Simulation summary

MACE-MPA-0+D3(BJ) (machine-learned potential) run on Hf2ZrSnS8 (space group I-42m) (remark: without LO-TO splitting) finished: top zone-centre optical mode = 366 cm-1
PET-OMat-S (machine-learned potential) run on C15 YAl2 (remark: without LO-TO splitting) finished: top zone-centre optical mode = 383 cm-1
PET-OMAD-S (machine-learned potential) run on hafnium boride HfB (space group Fm-3m), lattice fixed to that of HfC (remark: without LO-TO splitting) finished: top zone-centre optical mode = 577 cm-1
DFT (LDA) run on Zn2SSe (space group P3m1), at 1 GPa (remark: without LO-TO splitting) finished: top zone-centre optical mode = 366 cm-1
DFT-PBE run on α-KHF2 (space group I4/mcm), -1.5% [100] uniaxial strain (remark: without LO-TO splitting) finished: top zone-centre optical mode = 1523 cm-1; vs expt.: unstrained KHF2 (I4/mcm): highest zone-centre phonon = 1450 cm⁻¹ (infrared absorption between 90 and 293 K)
GFN1-xTB (tight binding) run on ordered Si0.5Ge0.5 (space group Pmma), -1% equibiaxial strain in (001) (remark: without LO-TO splitting) finished: top zone-centre optical mode = 440 cm-1; vs expt.: Si0.5Ge0.5 (diamond-type random alloy, Fd-3m): highest zone-centre phonon = 490 cm⁻¹ (film, 300 K, Raman scattering)
DFT-PBE run on LaLuO3 (space group P3m1), +6.75% shear strain between [0001] and [1-100] (remark: without LO-TO splitting) finished: top zone-centre optical mode = 519 cm-1
DFT (r2SCAN) run on Al4AsSb3 (space group R3m), +3% biaxial strain in the (0001) plane (remark: without LO-TO splitting) finished: top zone-centre optical mode = 351 cm-1